Calculated properties

We ran DFT (r2SCAN) on C54 titanium disilicide (+1% biaxial strain in the (001) plane) and found that its calculated band-gap energy is 0.00 eV. Experiment gives unstrained TiSi2 (face-centred orthorhombic, Fddd) a band gap of 0 eV (a metal, no gap).
When B2 TiRu (Pm3̄m, cubic) is calculated with DFT (r2SCAN), the calculated band-gap energy is 0.00 eV. In experiments on it, the band gap is 0 eV (B2, a metal, no gap).
When HfTiCN (P3m1, trigonal) is calculated with WC, the V/N is 10.9 Å³ per atom.
When InCuAu (F4̄3m, cubic) is calculated with DFT-PBEsol, the formation enthalpy is 0.03 eV atom⁻¹.
When AuPt (P4/mmm, tetragonal) is calculated with DFT (r2SCAN), the bulk resistivity × MFP, directional mean is 8.101 10⁻¹⁶ Ω m², the resistivity–mean free path product in the basal plane is 7.363 10⁻¹⁶ Ω m², the product of resistivity and electron mean free path along the c direction is 10.13 10⁻¹⁶ Ω m², the Poisson's ratio (Hill) is 0.425, the longitudinal sound velocity vl (polycrystalline) is 3.549 km/s and the polycrystalline shear wave velocity is 1.285 km/s.
When AuLuGe (P6₃mc, hexagonal) is calculated with PET-OMAD-S (machine-learned potential), the V/N is 19.5 Å³ per atom. Experiment gives it a volume of 19.68 Å³/atom (diffraction).
When w-BN (P63mc) (at 7.5 GPa) is calculated with DFT-PBEsol, the conduction-band effective mass is 0.40 m_e.
We ran SCAN on Rh₃Ru (Pm3̄m, cubic) and found that its density of states within about 0.4 eV of the Fermi energy is 1.146 states/eV per atom and its mixing energy relative to Rh and Ru in the Fm3̄m structure is 13.85 meV atom⁻¹.